crystal  space group  case  functional  remark  result  experiment
Ca2OsH6  Fm-3m  +2% biaxial strain in the (110) plane  MACE-MPA-0 (machine-learned potential)  without LO-TO splitting  highest optical phonon frequency at Γ 1901 1/cm  -
Ni2AgLiO4  #10  -  PET-OMat-S (machine-learned potential)  -  mean atomic volume 9.9 Å³ per atom  -
GeSn2S3Se3  -  sheet  MS2  doubtful  electron affinity χ 5.42 eV  -
SbGaAs2  #115  -  PET-MAD-S 1.6 (machine-learned potential)  without LO-TO splitting  highest optical phonon frequency at Γ 212 1/cm  -
ordered Ge0.5Si0.5O2  #65  biaxially strained by +3% in the (001) plane, cell otherwise fixed  PBE0@PBE  -  calculated band-gap energy 5.12 eV  -
ordered Mg0.5Cd0.5Te  #115  uniaxial [001] strain of -0.8%  HSE06@PBE  -  calculated lowest direct band-gap energy E_dir 2.098 eV  -
Ba2RuMnBi4  I-4m2  +1% biaxial strain in the (001) plane  DFT-PBE  doubtful  mean atomic volume 31.5 Å³ per atom  -
Pb3SnHf2O9  P4/mmm  -  hybrid DFT (HSE06)  -  calculated lowest direct band-gap energy E_dir 3.592 eV  -
Ru11Ir  Pmm2  -  RPBE  -  near-Fermi-level density of states (DOS, window half-width ≈ 0.4 eV) 0.869 states/eV per atom  -
MoW3S7Se  #156  -  r2SCAN+D3(BJ)-ATM  -  calculated lowest direct band-gap energy E_dir 1.127 eV  -
6H-SiC  P63mc  -1.2% biaxial strain in the (11-20) plane  Tersoff (force field)  -  mean atomic volume 10.2 Å³ per atom  unstrained SiC (6-layer polytype, P63mc): volume 10.36 Å³/atom (diffraction)
Ru2Nb  #227  -  DFT-PBE  -  mean atomic volume 15.7 Å³ per atom  -
alpha-sodium hydroxide  -  -  DFT-PBE  -  a 3.436 Å; lattice parameter c 3.421 Å; calculated density 1.971 g/cm³; average nearest-neighbor distance 1.426 Å; shortest O nearest-neighbour distance 0.973 Å; longest center-to-vertex distance in the O coordination polyhedron 0.973 Å  a = 3.404 Å (alpha, orthorhombic, 300 K, Cmcm setting, synchrotron powder X-ray diffraction, on the paper's own axes), density 2.03 g/cm³
PbSnSi6  #160  in the unit cell of SnGeSi6  PET-OMat-S (machine-learned potential)  without LO-TO splitting  highest optical phonon frequency at Γ 484 1/cm  -
Mg2C  Fm-3m  -  DFT-PBEsol  -  calculated band-gap energy 0.69 eV  -
Ru3Pt2CoFe2  #25  in the unit cell of Fe2CoPt2Ni3  DFT-PBEsol  -  near-E_F spin polarization 3.35 %; maximum site-projected spin moment 2.511 Bohr magnetons  -